GGA-PBEsol gives cubic EuPt₂ (Fd3̄m, #227) a near-Fermi-level density of states (DOS, window half-width ≈ 0.4 eV) of 2.646 states/eV per atom, a spin polarization P close to the Fermi level of 78.47 % and a highest spin magnetic moment among all atomic sites of 6.497 μB. Measurements on it find an ordered moment of 7 μB (single crystal, for Eu, magnetization).

r2SCAN+D3(BJ) gives Sn_In in hexagonal Y₃Rh₃In₂ (P6₃/mcm, #193) (site fraction 1/8) a near-Fermi-level density of states (DOS, window half-width ≈ 0.4 eV) of 0.609 states/eV per atom.

GGA-PBEsol predicts that Pb_Mg in orthorhombic MgPtPdAu (Pmmm, #47) (site fraction 1/8) has a near-Fermi-level density of states (DOS, window half-width ≈ 0.4 eV) of 0.525 states/eV per atom.

r2SCAN+SOC gives omega-phase Ti a near-Fermi-level density of states (DOS, window half-width ≈ 0.4 eV) of 1.034 states/eV per atom.

GGA-PBEsol gives V_Pt⁰ in tetragonal RhPt₂Zn (I4/mmm, #139) (32-atom simulation cell) a near-Fermi-level density of states (DOS, window half-width ≈ 0.4 eV) of 0.978 states/eV per atom and a highest spin magnetic moment among all atomic sites of 0.000 μB.

r²SCAN predicts that monoclinic Ir₂Pt₆GeSi₇ (Pm, #6) has a near-Fermi-level density of states (DOS, window half-width ≈ 0.4 eV) of 0.199 states/eV per atom.

r2SCAN+rVV10 gives Cu_Cr in tetragonal Hf₂CrSi₂ (P4/mbm, #127) (site fraction 1/6) a near-Fermi-level density of states (DOS, window half-width ≈ 0.4 eV) of 0.439 states/eV per atom.

GGA-PBEsol gives W substituting for Ta in Ta4V3Rh (P4/mmm) (1 in 16) a near-Fermi-level density of states (DOS, window half-width ≈ 0.4 eV) of 1.031 states/eV per atom.

GGA-PBEsol gives V_Co⁰ (next to 9 Co and 3 Ni) in hexagonal Co₄Ni₃ (P6₃/m, #176) (28-atom simulation cell) a near-Fermi-level density of states (DOS, window half-width ≈ 0.4 eV) of 1.084 states/eV per atom, a spin polarization P close to the Fermi level of -64.79 %, a net μ_spin per cell of 32.73 μB and a highest spin magnetic moment among all atomic sites of 1.739 μB.

DFT-LDA predicts that V_S⁰ (site 4 of 4) in monoclinic Sc₅S₇ (C2/m, #12) (36-atom simulation cell) has a near-Fermi-level density of states (DOS, window half-width ≈ 0.4 eV) of 0.345 states/eV per atom.

GGA-PBEsol predicts that Cd substituting for Cu (next to 4 Ag, 4 Co and 4 Cu) in CoAgCu3 (I4mm) (1 in 15) has a near-Fermi-level density of states (DOS, window half-width ≈ 0.4 eV) of 0.663 states/eV per atom, a spin polarization P close to the Fermi level of -57.65 %, a net μ_spin per cell of 7.949 μB and a highest spin magnetic moment among all atomic sites of 1.638 μB.

TPSS predicts that Pb_Bi (7-fold site) in hexagonal La₃HfBi₅ (P6₃/mcm, #193) (10% Pb doping) has a near-Fermi-level density of states (DOS, window half-width ≈ 0.4 eV) of 0.404 states/eV per atom.